compound & space group & case & method & remark & result & lab value \\
\hline
In2SiTe & I-42d & - & HSE06 & - & computed minimum direct band gap 1.10 eV; computed band gap including spin-orbit coupling 0.94 eV & - \\
m-HfO2 & - & - & HSE06 & - & computed minimum direct band gap 5.79 eV; computed band gap including spin-orbit coupling 5.72 eV; mass density 10.08 g/cm3; decomposition energy ΔEd (compound minus competing phases) -378 meV atom⁻¹ & smallest direct gap 5.61 eV (monoclinic, powder, 300 K, diffuse reflectance), band gap 5.7 eV (monoclinic), density 10.108 g/cm³ (monoclinic, baddeleyite type, 298 K, X-ray density) \\
InGa3O6 & Cm & - & HSE06 & - & computed minimum direct band gap 3.76 eV; computed band gap including spin-orbit coupling 3.72 eV; mass density 6.11 g/cm3; decomposition energy ΔEd (compound minus competing phases) 23 meV atom⁻¹ & (In0.25Ga0.75)2O3 (alloy): band gap 4.55 eV (PLD film); In0.5Ga1.5O3 (alloy, monoclinic beta-Ga2O3 type (dominant), C2/m): band gap 4.55 eV (film) \\
CaAl12O19 & P63/mmc & - & HSE06 & - & computed minimum direct band gap 6.39 eV & - \\
SrCuP & P63/mmc & - & r2SCANh & - & computed minimum direct band gap 1.28 eV; computed band gap including spin-orbit coupling 0.44 eV; mass density 4.87 g/cm3; decomposition energy ΔEd (compound minus competing phases) -145 meV atom⁻¹ & - \\
Ba3GaN3 & P63/m & - & HSE06 & - & computed minimum direct band gap 1.29 eV; computed band gap including spin-orbit coupling 1.18 eV & - \\
HgAu2Se2 & C2/m & - & HSE06 & - & computed minimum direct band gap 1.98 eV & - \\
NASICON-type AgTi2(PO4)3 & - & no spin & HSE06 & - & computed minimum direct band gap 3.92 eV; mass density 3.50 g/cm3 & - \\
rocksalt PbSe & - & - & HSE06 & - & computed minimum direct band gap 0.72 eV; computed band gap including spin-orbit coupling 0.15 eV & smallest direct gap 0.29 eV (rocksalt, 300 K, direct), band gap 0.27 eV (approximate) \\
α-GeTe & R3m & - & HSE06 & - & computed minimum direct band gap 0.95 eV & - \\
K3ErF6 & P21/c & - & r²SCAN & 4f levels left out & computed minimum direct band gap 7.51 eV & - \\
Y3ZrO6 & R-3 & - & HSE06 & - & computed minimum direct band gap 1.06 eV; computed band gap including spin-orbit coupling 0.43 eV & - \\
Ga2SiSe & I-42d & - & HSE06+D3 & - & computed minimum direct band gap 2.00 eV; computed band gap including spin-orbit coupling 1.72 eV; mass density 4.56 g/cm3; decomposition energy ΔEd (compound minus competing phases) 54 meV atom⁻¹ & - \\
Sr2ZnO3 & C2/c & - & HSE06 & - & computed minimum direct band gap 4.18 eV; computed band gap including spin-orbit coupling 4.17 eV; mass density 5.25 g/cm3; decomposition energy ΔEd (compound minus competing phases) 13 meV atom⁻¹ & - \\
Na2UGeO6 & P21/m & - & HSE06 & - & computed minimum direct band gap 4.08 eV; computed band gap including spin-orbit coupling 3.79 eV & - \\
GaAlO3 & Pna21 & - & HSE06 & - & computed minimum direct band gap 5.52 eV & GaAlO3 (alloy, R-3c): band gap 6.45 eV (film, XPS energy-loss onset) \\
Y3TaO7 & C2221 & - & HSE06 & - & computed minimum direct band gap 5.45 eV; mass density 6.37 g/cm3; decomposition energy ΔEd (compound minus competing phases) -11 meV atom⁻¹ & - \\
PbYCuS3 & Pnma & - & HSE06 & - & computed minimum direct band gap 2.53 eV; computed band gap including spin-orbit coupling 2.09 eV & - \\
zincblende GaSb & - & no spin & r2SCAN+rVV10 & - & computed minimum direct band gap 0.48 eV & GaSb (sphalerite, F-43m): band gap 0.7 eV \\
kalininite (ZnCr2S4) & - & - & r²SCAN & - & computed minimum direct band gap 1.07 eV & - \\
normal spinel MgGa2O4 & - & - & HSE06 & - & computed minimum direct band gap 5.15 eV; mass density 5.22 g/cm3; decomposition energy ΔEd (compound minus competing phases) 17 meV atom⁻¹ & density 5.317 g/cm³ (spinel, single crystal, X-ray density) \\
CuGa3As2Te2 & P-4m2 & - & HSE06+D3 & - & computed minimum direct band gap 1.08 eV; computed band gap including spin-orbit coupling 0.91 eV; mass density 5.84 g/cm3; decomposition energy ΔEd (compound minus competing phases) 16 meV atom⁻¹ & - \\
Mg4VO5 & C2/m & - & HSE06 & - & computed minimum direct band gap 3.43 eV; mass density 4.02 g/cm3; decomposition energy ΔEd (compound minus competing phases) 1 meV atom⁻¹ & - \\
kesterite Ag2ZnGeS4 & - & - & HSE06 & - & computed minimum direct band gap 2.15 eV & Ag2ZnGeS4 (tetragonal, I-42m): band gap 2.5 eV \\